PbSe2Zn (P63mc); PBEsol (remark: without LO-TO splitting); ω_max(Γ) 210 cm-1
Al2LuO6Sc (R3); MACE-MPA-0 (machine-learned potential) (remark: without LO-TO splitting); ω_max(Γ) 673 cm-1
Au2O4SnSr (P-3m1); MACE-MPA-0 (machine-learned potential) (remark: without LO-TO splitting); ω_max(Γ) 611 cm-1
SnS (Pnma), -2% uniaxial strain along [001]; SevenNet-l3i5 (machine-learned potential) (remark: without LO-TO splitting); ω_max(Γ) 262 cm-1
WSSe, sheet, -1.2% biaxial strain in its plane; PBE (remark: without LO-TO splitting); ω_max(Γ) 416 cm-1
BaSrZr2O6 (Amm2); PBEsol (remark: without LO-TO splitting); ω_max(Γ) 752 cm-1
ordered PbS0.25Se0.75 (P-6m2); PET-OMat-S (machine-learned potential) (remark: without LO-TO splitting); ω_max(Γ) 167 cm-1
Se4SnTa (P-6m2); PBE+D3(BJ) (remark: without LO-TO splitting); ω_max(Γ) 233 cm-1
CuCd2ZnO4 (Pm); SevenNet-0 (machine-learned potential) (remark: without LO-TO splitting); ω_max(Γ) 489 cm-1
LaO6SrTaZn (F-43m); MACE-MPA-0+D3(BJ) (machine-learned potential) (remark: without LO-TO splitting); ω_max(Γ) 854 cm-1
Mo2S2SeTe (P3m1); rVV10 (remark: without LO-TO splitting); ω_max(Γ) 418 cm-1
ordered CGe0.6Si0.4 (Cm); GFN1-xTB (tight binding) (remark: without LO-TO splitting); ω_max(Γ) 908 cm-1
Ag2Li (P6/mmm); PBE+D3(BJ) (remark: without LO-TO splitting); ω_max(Γ) 250 cm-1
ordered Al0.75In0.25 (Pm-3m); LDA (remark: without LO-TO splitting); ω_max(Γ) 251 cm-1
ordered Ge0.5Si0.5O2 (Cmmm); PBE (remark: without LO-TO splitting); ω_max(Γ) 846 cm-1
rocksalt BrLi, +5.4% shear strain between [001] and [110]; r2SCAN (remark: without LO-TO splitting); ω_max(Γ) 160 cm-1; vs experiment: BrLi (Fm-3m): highest zone-centre phonon = 170 cm⁻¹ (film, far-infrared transmission)